We ran PBEsol on monoclinic ordered Mg0.375Zn0.625O (Cm, No. 8) (-0.75% equibiaxial strain in (100)) and found that its mean atomic volume is 11.8 Å3/atom.
When tetragonal I6Na2PbSn (P4/mmm, No. 123) (at p = 6 GPa) is calculated with PBEsol, the mean atomic volume is 37.8 Å3/atom.
We ran PET-OMAD-S (machine-learned potential) on trigonal ordered Hf0.25Zr0.75N (P-3m1, No. 164) (P-3m1 atomic arrangement with 25% mixed pairs) and found that its mean atomic volume is 11.6 Å3/atom.
When tetragonal HfNbO4 (P-4m2, No. 115) (uniaxial [100] strain of +1.5%) is calculated with PET-OMat-S (machine-learned potential), the mean atomic volume is 11.2 Å3/atom.
When trigonal AlGaInSb3 (P3m1, No. 156) is calculated with PET-MAD-S 1.6 (machine-learned potential), the mean atomic volume is 31.1 Å3/atom.
When orthorhombic Al3La2LuO9 (Cmmm, No. 65) is calculated with PBE, the mean atomic volume is 10.7 Å3/atom.
When orthorhombic BaCaCu2O4 (Amm2, No. 38) (at p = 4 GPa) is calculated with PBE, the mean atomic volume is 14.6 Å3/atom.
When orthorhombic CdHgSe2Te2Zn2 (Cmm2, No. 35) is calculated with Stillinger-Weber (force field), the mean atomic volume is 28.0 Å3/atom.
When cubic cesium tin bromide (uniaxial [110] strain of +2%) is calculated with PBE+D3(BJ), the mean atomic volume is 39.8 Å3/atom.
We ran SevenNet-l3i5 (machine-learned potential) on NiAs-type chromium monotelluride (-1.2% equibiaxial strain in (11-20)) and found that its mean atomic volume is 23.0 Å3/atom. In the lab, unstrained CrTe (P63/mmc) shows a volume of 21.31 Å³/atom (diffraction).
When cubic lead titanate (Pm-3m, No. 221) (starting symmetry: Pmmm) is calculated with SCAN, the mean atomic volume is 12.1 Å3/atom. Experiment gives PbTiO3 (P4mm) a volume of 12.63 Å³/atom (diffraction).
We ran PBE+U on AgCdVO4 (Pnma) and found that its mean atomic volume is 14.1 Å3/atom. Experiment gives AgCdVO4 (Pnma) a volume of 13.29 Å³/atom (diffraction).
We ran PBE on orthorhombic C4Cr3Mo3 (Amm2, No. 38) and found that its mean atomic volume is 9.9 Å3/atom.
When hexagonal Mo3NbS8 (P-6m2, No. 187) is calculated with PBE+D3(BJ), the mean atomic volume is 17.6 Å3/atom.
We ran LDA on tetragonal ordered Al0.5In0.5Sb (P-4m2, No. 115) (uniaxial [001] strain of -0.75%) and found that its mean atomic volume is 31.0 Å3/atom.
We ran r2SCAN on cubic aluminum antimonide and found that its mean atomic volume is 29.5 Å3/atom. In the lab, AlSb (F-43m) shows a volume of 28.86 Å³/atom (diffraction).
When orthorhombic HfSiO4 (hafnium silicate) (Cmmm, No. 65) is calculated with PBEsol+U, the mean atomic volume is 10.1 Å3/atom. Experiment gives HfSiO4 (I41/amd) a volume of 10.73 Å³/atom (diffraction).
When monoclinic As2Nb3P2Ta (Cm, No. 8) (+0.75% equibiaxial strain in (010)) is calculated with PBEsol, the mean atomic volume is 16.4 Å3/atom.
When tetragonal Cs2I6Pd (I4/mmm, No. 139) is calculated with r2SCAN+rVV10, the mean atomic volume is 40.5 Å3/atom.
When cubic IrO2 (iridium oxide) (Pa-3, No. 205) is calculated with PW91, the mean atomic volume is 9.9 Å3/atom. Measurements on IrO2 (P42/mnm) find a volume of 10.68 Å³/atom (diffraction).
When cubic tin dioxide (Pa-3, No. 205) is calculated with PBE, the mean atomic volume is 11.4 Å3/atom. Measurements on SnO2 (P42/mnm) find a volume of 11.92 Å³/atom (diffraction).
We ran PBE on monoclinic ordered In0.75Ga0.25N (Pm, No. 6) (+0.75% equibiaxial strain in (001)) and found that its mean atomic volume is 15.1 Å3/atom.
When tetragonal ordered Hf0.5Ti0.5S2 (P-4m2, No. 115) is calculated with PBEsol, the mean atomic volume is 18.6 Å3/atom.
We ran PBEsol on monoclinic GeNi3PdSi3 (Pm, No. 6) and found that its mean atomic volume is 12.9 Å3/atom.